| compound | symmetry | system | theory | remark | result | observed |
|---|---|---|---|---|---|---|
| hexagonal ordered Cd0.5Zn0.5Se | P6_3mc, #186 | - | PET-OMAD-S (machine-learned potential) | - | direction-averaged lattice contribution to the thermal conductivity at 300 K 5.194 W m⁻¹ K⁻¹; phonon thermal conductivity κph in the plane normal to c at 300 K 5.438 W m⁻¹ K⁻¹; lattice thermal conductivity κL along c at 300 K 4.708 W m⁻¹ K⁻¹; isotropic average of the lattice thermal conductivity tensor at 300 K in the absence of isotopic disorder 5.316 W m⁻¹ K⁻¹ | - |
| LiLuNiSn | F-43m | -1% biaxial strain in the (001) plane | SevenNet-l3i5 (machine-learned potential) | without LO-TO splitting | highest optical phonon frequency at Γ 376 cm^-1 | - |
| tetragonal TiCoSi | P4/nmm, #129 | at 10 GPa | BEEF-vdW | - | mean atomic volume 12.7 Å^3/atom | - |
| monoclinic B4NP2As | Pm, #6 | - | r²SCANh | - | calculated band gap Eg 0.96 eV | - |
| trigonal BaSi2 | - | at 0.5 GPa | r2SCAN | - | mean atomic volume 25.3 Å^3/atom | BaSi2 (P-3m1) at ambient pressure: volume 25.20 Å³/atom (diffraction) |
| cubic Nb2MoIr | Fm-3m, #225 | - | PBEsol | - | density of states within about 0.2 eV of the Fermi energy 0.850 states/eV per atom; Fermi velocity averaged over the Fermi surface 4.041 10⁵ m/s; VRH shear modulus G 98.81 GPa; Young's modulus (Voigt–Reuss–Hill average) 262.7 GPa; C11 384.6 GPa; C12 193.0 GPa | - |
| rhombohedral Hf2C | R-3m, #166 | - | r2SCAN | - | cell length a 3.282 Å; c-axis length 15.70 Å; volumetric mass density 12.55 g/cm³; mean nearest-neighbor separation 2.262 Å | - |
| Sr2MnO3 | Immm | +1% uniaxial strain along [010] | r²SCAN+rVV10 | - | density of states within about 0.2 eV of the Fermi energy 0.102 states/eV per atom; spin polarization ratio near the Fermi energy 4.46 %; largest local magnetic moment (spin contribution) 3.235 μB | - |
| rhombohedral ordered In0.2Al0.8N | R-3m, #166 | at 12 GPa | r2SCAN | - | calculated band gap Eg 3.90 eV | In0.2Al0.8N (alloy, P63mc): band gap 4.44 eV (film, in the basal plane, 300 K, spectroscopic ellipsometry) |
| orthorhombic RbAgH2Br4 | I222, #23 | - | r2SCAN | - | average electron effective mass 0.39 m₀ | - |
| 1T-VSe2 | - | strained +4.5% in shear between [1-100] and [11-20] | r²SCAN+rVV10 | - | density of states within about 0.2 eV of the Fermi energy 0.409 states/eV per atom; Fermi velocity averaged over the Fermi surface 2.424 10⁵ m/s; spin polarization ratio near the Fermi energy 76.14 %; largest local magnetic moment (spin contribution) 1.324 μB; E(ε) − E(0) 0.832 meV/atom; τ_shear 0.823 GPa | - |
| cubic LaCu5 | F-43m, #216 | - | r2SCAN | - | cell length a 7.142 Å; volumetric mass density 8.326 g/cm³; mean nearest-neighbor separation 2.637 Å | - |